Calculated properties

SRO (P6_3mc) / GGA-PBEsol / elastic stiffness coefficient c33: 299.0 GPa / elastic stiffness coefficient c44: 2.46 GPa / νH: 0.363; vs experimental value: SrRuO3 (Pnma): Poisson's ratio = 0.343 (polycrystal, 97% dense, ultrasonic pulse-echo)